At the DFT-LDA level, a two-dimensional (2D) nanosheet of ordered GeS₀.₅Se₀.₅ (uniaxially strained in-plane by +2%, normal to a shortest lattice vector, remaining dimensions unchanged) shows an ionization energy of 4.6 eV.
According to PET-OMat-S (machine-learned potential), GaAl₄BN₆ (P3m1, trigonal) (remark: without LO-TO splitting) has a highest optical phonon frequency at Γ of 1103 cm-1.
At the MACE-MPA-0 (machine-learned potential) level, BaAl₂ZrO₆ (P4/mmm, tetragonal) (remark: without LO-TO splitting) shows a highest optical phonon frequency at Γ of 831 cm-1.
According to PET-MAD-S 1.6 (machine-learned potential), Cd₃ZnS₂Se₂ (Pm, monoclinic) (+1.5% [010] uniaxial strain) has an average volume per atom of 26 Å³ per atom.
According to DFT (PBEsol), LiPd2Tl (I4/mmm) has a mean density of states in a window of roughly ±0.2 eV centred on EF of 0.255 states/eV per atom and a mean Fermi velocity ⟨vF⟩ of 9.635 10⁵ m/s.
At the r2SCAN meta-GGA level, ordered Ga₀.₅Al₁.₅O₃ (R3, rhombohedral) (sheared by +4.5% between the [1-100] and [11-20] axes) shows a calculated minimum direct band gap of 5.285 eV. Experimentally, Ga0.5Al1.5O3 (alloy, R-3c) has a band gap of 7.88 eV (film, XPS energy-loss onset).
According to DFT-LDA, Ga3AlP4 (P3m1) (remark: doubtful) has a CBM effective mass of 0.33 m_0.
At the DFT (PBEsol) level, Li₄BaMgSi₂ (Pmm2, orthorhombic) (-2.4% equibiaxial strain in (100)) (remark: doubtful: the average over energy may be far from the value at the Fermi level itself, and can even change the other way) shows a mean density of states in a window of roughly ±0.2 eV centred on EF of 0.159 states/eV per atom.
At the DFT (PBE) level, ordered W₀.₅Mo₀.₅N (Cc, monoclinic) shows a calculated energy band gap of 0.0 eV.
At the DFT (PBEsol) level, cubic ReO₃ (Pm-3m, cubic) (at 5 GPa) (remark: doubtful) shows a mean density of states in a window of roughly ±0.2 eV centred on EF of 0.217 states/eV per atom.
At the PET-OMAD-S (machine-learned potential) level, ordered Sc₂Se₁.₅Te₁.₅ (C2, monoclinic) shows an average volume per atom of 25 Å³ per atom.
At the optB88-vdW level, MoCrO₆ (Amm2, orthorhombic) shows a calculated minimum direct band gap of 2.002 eV.
At the DFT-LDA level, VSnSSe3 (P3m1) (remark: doubtful: it includes the strain energy of another functional's geometry) shows a formation energy of -0.5 eV atom⁻¹.
At the DFT (PBEsol) level, YFeS₃ (Pm-3m, cubic) (fixed LaFeS₃ cell) shows a net magnetic moment μ of 0.5 Bohr magnetons per atom.
According to r2SCAN meta-GGA, ScZnInO₄ (R3m, rhombohedral) (+0.75% equibiaxial strain in (11-20)) has a c of 26.65 Å, a mass density of 5.362 g/cc, a mean NN distance of 2.039 Å, a d_min(Sc–first shell) of 1.969 Å, a largest Sc–ligand distance in the first coordination shell of 2.148 Å and a lattice strain perpendicular to the (11-20) planes of -0.741 %.
At the DFT (PBEsol) level, rutile FeF2 (P42/mnm) shows a softest optical mode frequency at q = 0 (negative if unstable) of 61.89 cm-1.